First-principles data

Task: estimate the HSE result for In3CuP2S2 in P-4m2.
Answer: E_form -0.48 eV per atom

Q: What does PET-OMAD-S (machine-learned potential) give for CuCo2Nb in Fm-3m (biaxial ε_∥ = +0.75%, (001) plane) (remark: without LO-TO splitting)?
A: The highest phonon wavenumber at q = 0 (without LO–TO splitting) is 240 cm⁻¹.

Q: What does r²SCAN+D3(BJ) give for TiSn2Se4Te2 in C2/m (at p = 3 GPa) (remark: without LO-TO splitting)?
A: The highest phonon wavenumber at q = 0 (without LO–TO splitting) is 265 cm⁻¹.

Task: estimate the r²SCAN+rVV10 result for kesterite CdCu2GeS4.
Answer: E_form -0.56 eV per atom

Q: What does MACE-MPA-0 (machine-learned potential) give for AlCu2Rh in P4/mmm?
A: The G_VRH is 56.34 GPa, the E_Hill is 152.4 GPa, the elastic stiffness constant C11 is 205.9 GPa, the elastic stiffness constant C12 is 186.0 GPa, the elastic stiffness constant C13 is 131.2 GPa and the elastic stiffness constant C33 is 243.4 GPa.

Q: What does GGA-PBEsol give for VGaO4 in F-43m?
A: The Hill-averaged Poisson ratio is 0.408, the aggregate compressional wave velocity V_P is 7.209 km/s, the transverse wave speed c_T in a polycrystalline solid is 2.836 km/s and the Debye temperature from elastic wave velocities is 340.0 K.

Q: What does MACE-MPA-0+D3(BJ) (machine-learned potential) give for AlAgO2 in P3m1?
A: The lowest optical phonon frequency at Γ (imaginary shown as negative) is -40.21 cm⁻¹.

Q: What does r²SCAN give for Pt5Sr in P6/mmm (biaxial ε_∥ = -2.4%, (10-10) plane)?
A: The mean atomic volume is 18.3 Å³ per atom.
Experiment gives unstrained Pt5Sr (P6/mmm) a volume of 18.35 Å³/atom (diffraction).

Q: What does TASK give for Zn2Mg2S3Se in P3m1?
A: The theoretical lowest direct band-gap energy E_dir is 3.504 eV.

Task: estimate the r²SCAN result for HgMn3S2Se2 in R3m (remark: not the ground state).
Answer: mean atomic volume 25.0 Å³ per atom

Q: What does r²SCAN give for cinnabar-type CdTe (biaxial ε_∥ = +2.4%, (10-10) plane)?
A: The lowest optical phonon frequency at Γ (imaginary shown as negative) is 20.44 cm⁻¹.

Task: estimate the mBEEF result for Ca3Na3P2Sb in P-62m.
Answer: mean atomic volume 24.6 Å³ per atom

Q: What does PBE0+SOC give for Cu2MgSiTe4 in I-4?
A: The theoretical lowest direct band-gap energy E_dir is 2.073 eV.

Q: What does r²SCAN give for TaW in P21/m?
A: The electron-phonon coupling constant λ is 0.439 and the electron MFP at 300 K is 9.382 nm.

Q: What does r²SCAN give for Cs2TlGaCl6 in Fm-3m?
A: The E_form is -1.71 eV per atom.

Q: What does HSE give for GaPtHf in P-6m2?
A: The density of states within about 0.2 eV of the Fermi energy is 0.592 states/eV per atom and the average Fermi velocity is 4.704 10⁵ m/s.